First-principles data

Calculations on Na$_3$Se$_4$V in I$\bar{4}$3m with PBE0 yield a calculated smallest direct gap of 2.187 eV.
With DFT-PBE, we obtain for wurtzite AlN in P63mc (+2% biaxial strain in the (0001) plane) a calculated smallest direct gap of 3.656 eV. Measurements on unstrained AlN (adamantine, P63mc) find a band gap of 6.2 eV (300 K).
With HSE06@PBE, we obtain for AlBN$_2$ in P$\bar{4}$m2 a calculated smallest direct gap of 4.451 eV.
With HSE06@PBE, we obtain for AlIn$_2$N$_3$ in P$\bar{3}$m1 a calculated smallest direct gap of 2.264 eV.
Calculations on BNO$_4$ in I$\bar{4}$ with DFT-r2SCAN yield a calculated smallest direct gap of 7.279 eV.
Calculations on BeZnS2 in P-4m2 (+1% uniaxial strain along [100]) with GW (G0W0 from PBE) yield a calculated smallest direct gap of 4.359 eV.
Calculations on Al$_3$As$_2$P in I$\bar{4}$m2 with HSE06@PBE yield a calculated smallest direct gap of 2.559 eV.
With HSE06@PBE, we obtain for SrAgTeF in P4/nmm a calculated smallest direct gap of 2.328 eV.
Calculations on Al3AsSb2 in P3m1 (-3% uniaxial strain along [0001]) with GW (G0W0 from LDA) yield a calculated smallest direct gap of 0.622 eV.
Calculations on α-calcium fluoride (external pressure of 20 GPa) with DFT (LDA) yield a calculated smallest direct gap of 8.314 eV. In the lab, CaF2 (Fm-3m) at ambient pressure shows a smallest direct gap of 12.1 eV (far-UV reflectance).
With MS2, we obtain for aluminum arsenide (+1% biaxial strain parallel to (111)) a calculated smallest direct gap of 2.518 eV. As measured, unstrained AlAs (F-43m) has a smallest direct gap of 3.02 eV.
Calculations on cubic aluminum phosphide (external pressure of 1.5 GPa) with DFT-PBE yield a calculated smallest direct gap of 3.410 eV. In experiments on AlP (zincblende, F-43m) at ambient pressure, the smallest direct gap is 3.62 eV (300 K, excitonic gap, photoluminescence).
With DFT-HSE06, we obtain for wurtzite InN in P63mc a calculated smallest direct gap of 0.721 eV. In experiments on it, the band gap is 0.7 eV (photoluminescence).
Calculations on CdHgS$_2$ in P3m1 (external pressure of 4 GPa) with PBE0 yield a calculated smallest direct gap of 2.054 eV.
Calculations on AlAs$_3$Ga$_2$ in Imm2 with PBE0@PBE yield a calculated smallest direct gap of 2.324 eV.
Calculations on Be2C in Fm-3m (-3% biaxial strain in the (001) plane) with DFT-PBE yield a calculated smallest direct gap of 4.002 eV.
With GW (G0W0 from PBE), we obtain for B1 sodium iodide a calculated smallest direct gap of 5.552 eV. As measured, NaI (Fm-3m) has a band gap of 5.89 eV.
With GW (G0W0 from LDA), we obtain for antifluorite sodium telluride a calculated smallest direct gap of 3.338 eV.
Calculations on gallium phosphide (external pressure of 8 GPa) with GW (G0W0 from PBE) yield a calculated smallest direct gap of 3.386 eV. Experimentally, GaP (F-43m) at ambient pressure has a smallest direct gap of 2.88 eV (0 K, optical absorption).
Calculations on zinc-blende CdTe in F-43m (+1% biaxial strain in the (001) plane, other dimensions held) with DFT-PBEsol yield a calculated smallest direct gap of 0.545 eV. Experiment gives CdTe (F-43m) a band gap of 1.4 eV (p-type electrode).
With GW (G0W0 from PBEsol), we obtain for löllingite (iron diarsenide) (+1.5% strain applied along the [100] axis) a calculated smallest direct gap of 0.613 eV.
With DFT-PBE, we obtain for 2H-SiC in P63mc (-2.25% biaxial strain in the (10-10) plane) a calculated smallest direct gap of 3.853 eV. When unstrained SiC (3C, F-43m) is measured, the smallest direct gap is 6.0 eV (298 K).
Calculations on Mg3Sb2 in P-3m1 with SCAN yield a calculated smallest direct gap of 1.489 eV.
With HSE06@PBE, we obtain for antifluorite sodium oxide (external pressure of 15 GPa) a calculated smallest direct gap of 4.440 eV.